DFT results

tetragonal Au2GeHgTe4 (No. 121), +0.5% [100] uniaxial strain by r2SCAN (remark: without LO-TO splitting) → highest Γ-point phonon frequency 206 1/cm
orthorhombic Rh2Ta (No. 63) by PBEsol (remark: without LO-TO splitting) → highest Γ-point phonon frequency 228 1/cm
trigonal O2SeSr2TeZn2 (No. 156) by PBEsol (remark: without LO-TO splitting) → highest Γ-point phonon frequency 579 1/cm
B19 titanium nickelide by r2SCAN (remark: without LO-TO splitting) → highest Γ-point phonon frequency 266 1/cm
tetragonal CoLaP (No. 109), +1.6% biaxial strain parallel to (001) by r2SCAN (remark: without LO-TO splitting) → highest Γ-point phonon frequency 310 1/cm
hexagonal C2NbTi (No. 187) by PET-OMAD-S (machine-learned potential) (remark: without LO-TO splitting) → highest Γ-point phonon frequency 618 1/cm
monoclinic AsGa4NP2 (No. 8) by GFN1-xTB (tight binding) (remark: without LO-TO splitting) → highest Γ-point phonon frequency 386 1/cm
hexagonal InTi5 (No. 189) by PBEsol (remark: without LO-TO splitting) → highest Γ-point phonon frequency 253 1/cm
Sn6STe5 (P-3m1), -4.5% biaxial strain in the (10-10) plane, other dimensions held by PET-OMat-S (machine-learned potential) (remark: without LO-TO splitting) → highest Γ-point phonon frequency 200 1/cm
vacancy-ordered double perovskite cesium chlorostannate by r2SCAN (remark: without LO-TO splitting) → highest Γ-point phonon frequency 299 1/cm; vs experimental value: highest zone-centre phonon = 308 cm⁻¹ (vacancy-ordered double perovskite, powder, Raman spectroscopy)
cubic Co2GaZn (No. 225) by r2SCAN (remark: without LO-TO splitting) → highest Γ-point phonon frequency 265 1/cm
ZrInSn (Cmcm) by r2SCAN (remark: without LO-TO splitting) → highest Γ-point phonon frequency 210 1/cm
cubic Ag5Sr (No. 216), same cell size and shape as CaAg5 by r2SCAN (remark: without LO-TO splitting) → highest Γ-point phonon frequency 238 1/cm
orthorhombic AgAu4Sn3 (No. 25) by r2SCAN (remark: without LO-TO splitting) → highest Γ-point phonon frequency 169 1/cm
monoclinic GePbS6Se2Zr2 (No. 8), external pressure of 6 GPa by r²SCAN+D3(BJ) (remark: without LO-TO splitting) → highest Γ-point phonon frequency 535 1/cm
orthorhombic O3Sr2Zn (No. 71) by rigid-ion Morse (force field) (remark: without LO-TO splitting) → highest Γ-point phonon frequency 597 1/cm